First-principles data

Compound & Space group & System & Method & Result & experimental value \\
\hline
SnK2Te5 & I4/mcm, #140 & - & DFT (r2SCAN) & volumetric mass density 4.84 g/cm3; signed distance to the hull of all other phases (positive above) -16 meV per atom; cohesive energy E_c 2.69 eV atom⁻¹ & density = 5.02 g/cm³ (tetragonal, X-ray density) \\
SrSiP2 & I-42d, #122 & - & r2SCAN+rVV10 & compression modulus 62 GPa & - \\
CoLiGeF8 & P-1, #2 & - & r2SCAN+U & volumetric mass density 3.69 g/cm3 & - \\
monoclinic bismuth oxide & - & - & hybrid DFT (HSE06) & calculated bandgap energy 3.37 eV & band gap = 2.85 eV (α, monoclinic) \\
CrLi2O3 & C2/m, #12 & double counting: following, kelvin: 600 & PBEsol+DMFT at 600 K & magnetic-ion share of the DOS at whichever edge of that gap has the smaller share 0.0 % & - \\
Sn2MnSe3 & P2_1/m, #11 & - & DFT (r2SCAN) & net magnetic moment μ 0.00 Bohr magnetons per atom & - \\
LiCo3N & Pm-3m & - & DFT (r2SCAN) & net magnetic moment μ 1.01 Bohr magnetons per atom & - \\
VLiRb2S4 & Fddd, #70 & - & DFT (r2SCAN) & optical dielectric constant calculated with r2SCAN 3.76 & - \\
Nb3Si & I-42m, #121 & - & DFT (r2SCAN) & atomic volume 16.9 Å3/atom & Nb3Si (Pm-3m): volume = 18.79 Å³/atom (diffraction) \\
PtPbF6 & R-3, #148 & gap: HSE06 & the Bethe-Salpeter equation (on r2SCAN's bands, from HSE06's gap) & excitation energy of the lowest bright exciton (using the HSE06 band gap) 3.81 eV & - \\
CuFeO(PO4) & C2/c & transition: Néel & r2SCAN linear response & molecular-field Néel point from a linear-response calculation 403 K; Curie-Weiss temperature from linear response -312 K; magnon band width W_mag (linear-response method) 154 meV; spin-wave velocity (linear response) 26.6 km s⁻¹ & - \\
V2CrAl2O11 & Cm, #8 & - & DFT (r2SCAN) & net magnetic moment μ 0.00 Bohr magnetons per atom & - \\